DFT results

Within r2SCAN+rVV10, AgGdCaS₃ (space group C2/m) is found to have a bulk modulus of 68 GPa, an elastic shear modulus of 30 GPa and an E-modulus of 79 GPa. Within HSE06, TaInHg₂O₆ (space group P2₁/c) is found to have a formation energy from the elements of -1.48 eV atom⁻¹. PbRh (space group P-62m) was studied in r2SCAN, where its V/N equals 21.0 Å³/atom. In experiments on PbRh (P6/mmm), the volume is 20.61 Å³/atom (diffraction). LaScSe3 (space group Pnma) was studied in HSE06, where its formation energy from the elements equals -2.13 eV atom⁻¹.